Calculated properties

Task: estimate the DFT-r2SCAN result for MgZnSn2Sb4 in I-4.
Answer: energy of formation -0.16 eV/atom

Q: What does r2SCAN+rVV10 give for rhombohedral graphite (C) in R-3m (+2.4% uniaxial strain along [1-100], other dimensions held)?
A: The computed band gap is 0.00 eV.
Measurements on unstrained C (diamond) find a band gap of 5.5 eV (indirect, CVD diamond, EELS).

Q: What does DFT-r2SCAN give for ScRhCoSi2 in C2, monoclinic (uniaxial strain ε = -0.5% along [100])?
A: The volume is 14.4 Å³/atom.

Q: What does SevenNet-0+D3(BJ) (machine-learned potential) give for HfGeN2O in I4mm, tetragonal?
A: The volume is 15.3 Å³/atom.

Task: estimate the DFT-HSE06 result for LiBiOSe in P4/nmm, tetragonal.
Answer: computed smallest direct gap 2.166 eV

Task: estimate the DFT-HSE06 result for KNa2PO4 in I-42m.
Answer: computed band gap 6.21 eV

Q: What does GW (G₀W₀@PBEsol) give for BaAl2Zr2O8 in P-3?
A: The computed smallest direct gap is 6.289 eV.

Q: What does SevenNet-0 (machine-learned potential) give for CrTe5 in Cmmm, orthorhombic?
A: The lowest optical phonon at the zone centre (negative if imaginary) is -65.69 cm⁻¹.

Q: What does r2SCAN+D3(BJ) give for S in P3221, trigonal?
A: The volume is 23.8 Å³/atom.
When S (Fddd) is measured, the volume is 25.52 Å³/atom (diffraction).

Q: What does r2SCAN+D3(BJ) give for SnPt4S10 in C2/m, monoclinic?
A: The mean electron mass is 0.46 m_e.

Q: What does r2SCAN+rVV10 give for Pb2H2Cl4 in P21/c, monoclinic?
A: The energy of formation is -0.69 eV/atom.

Q: What does DFT-r2SCAN give for AgAu3Ge in C2/c, monoclinic (remark: without LO-TO splitting)?
A: The top optical phonon is 147 cm-1.